Calculated properties

| compound | space group | system | theory | remark | result | measured |
|---|---|---|---|---|---|---|
| ordered Hf<sub>0.5</sub>Zr<sub>0.5</sub>Mo<sub>2</sub>N<sub>3</sub> | P312 | -0.5% isotropic strain within the (0001) plane | PBE | - | near-Fermi-level density of states (DOS, window half-width ≈ 0.4 eV) 0.317 states/eV per atom | - |
| ordered Ge<sub>0.8125</sub>Sn<sub>0.1875</sub> | Cm | - | PBE | - | near-Fermi-level density of states (DOS, window half-width ≈ 0.4 eV) 0.085 states/eV per atom | - |
| CrFeNi<sub>2</sub> | Pmmm | +1.6% isotropic strain within the (001) plane | PBE | - | near-Fermi-level density of states (DOS, window half-width ≈ 0.4 eV) 1.061 states/eV per atom; largest local magnetic moment (spin contribution) 2.569 Bohr magnetons; E<sub>strain</sub> 6.673 meV atom⁻¹; mean biaxial stress (tension positive) 6.141 GPa | - |
| CaMg<sub>4</sub>Sc | P-6m2 | at the lattice parameters of CaMg<sub>4</sub>Yb | LAK | - | near-Fermi-level density of states (DOS, window half-width ≈ 0.4 eV) 0.794 states/eV per atom | - |
| ZrTaW2Si8 | C222 | -3% uniaxial strain along [100] | r2SCAN | - | near-Fermi-level density of states (DOS, window half-width ≈ 0.4 eV) 0.347 states/eV per atom | - |
| CrNb<sub>3</sub>S<sub>6</sub> | P6<sub>3</sub>22 | FM state | LDA | - | near-Fermi-level density of states (DOS, window half-width ≈ 0.4 eV) 0.584 states/eV per atom; largest local magnetic moment (spin contribution) 0.000 Bohr magnetons | - |
| NbW<sub>3</sub>S<sub>7</sub>Se | P3m1 | - | GFN1-xTB (tight binding) | - | near-Fermi-level density of states (DOS, window half-width ≈ 0.4 eV) 0.248 states/eV per atom; G<sub>VRH</sub> 27.55 GPa; E<sub>Hill</sub> 71.57 GPa; single-crystal elastic constant C11 178.0 GPa; single-crystal elastic constant C12 37.72 GPa; single-crystal elastic constant C13 13.78 GPa | - |
| AuAg<sub>8</sub>In<sub>2</sub>Sb | Amm2 | +1.6% isotropic strain within the (001) plane | PBE | - | near-Fermi-level density of states (DOS, window half-width ≈ 0.4 eV) 0.312 states/eV per atom; E<sub>strain</sub> 2.517 meV atom⁻¹; mean biaxial stress (tension positive) 1.376 GPa | - |
| Ni4GeSi3 | P21 | -4.5% biaxial strain in the (001) plane | PBEsol | - | near-Fermi-level density of states (DOS, window half-width ≈ 0.4 eV) 0.272 states/eV per atom; E<sub>strain</sub> 17.85 meV atom⁻¹; mean biaxial stress (tension positive) -5.636 GPa | - |
| Au<sub>2</sub>CuInSn<sub>4</sub> | Pmn2<sub>1</sub> | pressure: 1.5 GPa | PBEsol | - | near-Fermi-level density of states (DOS, window half-width ≈ 0.4 eV) 0.387 states/eV per atom | - |
| SbNb<sub>2</sub>AsO<sub>10</sub> | Pm | at the lattice parameters of SbNb<sub>2</sub>VO<sub>10</sub> | r2SCAN | doubtful | near-Fermi-level density of states (DOS, window half-width ≈ 0.4 eV) 0.056 states/eV per atom | - |
| NbWMo<sub>2</sub>S<sub>8</sub> | Imm2 | +3% isotropic strain within the (010) plane | r2SCAN | doubtful | near-Fermi-level density of states (DOS, window half-width ≈ 0.4 eV) 0.212 states/eV per atom | - |
| Fe<sub>7</sub>Co<sub>4</sub>Pt<sub>3</sub> | P4/mmm | - | PBE | - | near-Fermi-level density of states (DOS, window half-width ≈ 0.4 eV) 0.779 states/eV per atom; spin polarization near the Fermi level -54.36 %; largest local magnetic moment (spin contribution) 3.055 Bohr magnetons | - |
| Ge<sub>2</sub>Si<sub>5</sub>C<sub>5</sub> | P3m1 | - | PBE | - | near-Fermi-level density of states (DOS, window half-width ≈ 0.4 eV) 0.191 states/eV per atom | - |
| TaPO | P21/c | - | LDA | - | near-Fermi-level density of states (DOS, window half-width ≈ 0.4 eV) 0.363 states/eV per atom | - |
| VW<sub>2</sub>NbS<sub>8</sub> | Pmm2 | - | PBE+D3(BJ) | - | near-Fermi-level density of states (DOS, window half-width ≈ 0.4 eV) 0.308 states/eV per atom; spin polarization near the Fermi level -14.15 % | - |
| elemental iron (Fe) | I4/mmm | +0.8% [100] uniaxial strain | r2SCAN | - | near-Fermi-level density of states (DOS, window half-width ≈ 0.4 eV) 1.125 states/eV per atom; largest local magnetic moment (spin contribution) 2.523 Bohr magnetons; E<sub>strain</sub> 0.680 meV atom⁻¹; stress along the uniaxial loading direction (positive for tension) 3.203 GPa | unstrained Fe (γ (fcc)): ordered moment = 0.7 μB (for Fe, precipitates in fcc copper, 1.5-4.6 K, neutron diffraction) |
| In<sub>2</sub>AlN<sub>2</sub>As | Pm | - | rVV10 | - | near-Fermi-level density of states (DOS, window half-width ≈ 0.4 eV) 0.120 states/eV per atom | - |
| iron(III) phosphide (FeP) | Pnma | at the lattice parameters of FeAs | PBEsol | - | near-Fermi-level density of states (DOS, window half-width ≈ 0.4 eV) 0.581 states/eV per atom; largest local magnetic moment (spin contribution) 0.999 Bohr magnetons | unstrained FeP (MnP-type orthorhombic, helimagnetic, Pnma): ordered moment = 0.37 μB (for Fe, neutron diffraction) |
| Au<sub>2</sub>CuIn<sub>3</sub>Sn<sub>6</sub> | Cm | - | PBEsol | - | near-Fermi-level density of states (DOS, window half-width ≈ 0.4 eV) 0.429 states/eV per atom | - |
| ordered Al<sub>1.5</sub>Ga<sub>1.5</sub>N<sub>2</sub>As | P3m1 | ε<sub>biax</sub> = +2.4% in the (0001) plane, all other strains zero | PBEsol | - | near-Fermi-level density of states (DOS, window half-width ≈ 0.4 eV) 0.120 states/eV per atom; E<sub>strain</sub> 12.43 meV atom⁻¹; mean biaxial stress (tension positive) 5.929 GPa | - |
| L10 NiPt | P4/mmm | FM state | r2SCAN | - | near-Fermi-level density of states (DOS, window half-width ≈ 0.4 eV) 1.028 states/eV per atom; spin polarization near the Fermi level -57.17 %; largest local magnetic moment (spin contribution) 0.877 Bohr magnetons | Ni0.5Pt0.5 (alloy, Fm-3m): ordered moment = 0.28 μB (for Ni, magnetic diffuse neutron scattering) |
| Pt8GeSi7 | Pm | - | r2SCAN | - | near-Fermi-level density of states (DOS, window half-width ≈ 0.4 eV) 0.238 states/eV per atom | - |
| ordered Ta<sub>1.5</sub>Nb<sub>1.5</sub>CB<sub>2</sub> | P-3m1 | - | LDA | - | near-Fermi-level density of states (DOS, window half-width ≈ 0.4 eV) 0.321 states/eV per atom | - |